Simulation summary

formula & space group & functional & remark & static dielectric constant ε0 & lab value \\
\hline
Al1 O3 Y1 & Pnma & HSE & - & 16.6 & static permittivity 16 (orthorhombic, at 1 MHz) \\
stibnite (Sb₂S₃) & - & LDA & - & 77.5 & static permittivity 15 (stibnite, in the basal plane, 298 K, at 1 kHz) \\
hambergite (Be₂(BO₃)(OH)) & - & LDA & - & 4.9 & - \\
CdCl2-type NiCl₂ & R3̄m & HSEsol & - & 4.8 & - \\
chalcopyrite CdSnP₂ & - & HSE & - & 12.4 & static permittivity 11.8 (chalcopyrite, 300 K, unpolarized, infrared) \\
Mg1 O5 Te2 & Pbcn & r²SCANh & - & 14.2 & static permittivity 10.5 (ceramic, at 5.3 GHz) \\
Ag2Mo2O7 & P-1 & PBE0 & it relaxed far from the starting structure & 14.5 & static permittivity 13.3 (ceramic, microwave, sintered at 460 C) \\
tetragonal SrMoO₄ & - & r²SCAN & - & 9.2 & static permittivity 9.49 (ceramic, microwave frequency) \\
antimonselite (Sb₂Se₃) & - & revPBE+D3 & - & 89.7 & static permittivity 110 (approximate, at 10 GHz) \\
beryllonite (NaBePO4) & P21/c & B3LYP & - & 7.0 & - \\
rock-salt LiCl & Fm-3m & HSE06+D3 & - & 10.4 & static permittivity 11.05 (static) \\
sanbornite (BaSi₂O₅) & - & GGA-PBE & - & 8.9 & static permittivity 6.7 (polycrystal, 92% dense, Hakki-Coleman resonator) \\
Sr(NO3)2 & Pa-3 & r²SCAN0 & - & 5.5 & static permittivity 5.33 (powder, 292 K, radio-frequency dielectric measurement) \\
Er1 Fe1 O3 & Pnma & GGA-PBEsol & - & 57.3 & - \\
X2 phase Y₂SiO₅ & - & GGA-PBE & - & 12.0 & static permittivity 10.21 (monoclinic, single crystal, along b, 6 K, multi-mode whispering gallery microwave resonator) \\
rock-salt CaS & - & HSE06+D3 & - & 9.8 & static permittivity 9.3 \\
PrAlO3 & R-3c & HSE06+D3 & - & 21.2 & static permittivity 23 (perovskite, ceramic, at microwave frequency) \\
geikielite (MgTiO₃) & - & HSE06+D3 & - & 16.8 & static permittivity 17 (ceramic, at 1 MHz) \\
diopside (CaMgSi2O6) & C2/c & r²SCAN+D4 & - & 8.0 & static permittivity 10 (diopside) \\
CaNb2O6 & Pbcn & r²SCAN+D4 & - & 18.7 & static permittivity 18.1 (powder, microwave dielectric measurement) \\
ilmenite NiTiO₃ & - & HSEsol & - & 18.1 & static permittivity 17.8 (ceramic, microwave frequency (GHz)) \\
B1 N1 & F4̄3m & GGA-PBE & - & 7.0 & static permittivity 7.1 (cubic, 300 K, IR reflectivity) \\
2H-MoSe2 & P63/mmc & revPBE+D3 & - & 15.6 & static permittivity 17.8 (2H, in the basal plane, infrared reflectivity) \\
Ca1 O6 V2 & C2/m & r²SCAN & - & 11.3 & static permittivity 10.2 (powder, microwave dielectric measurement) \\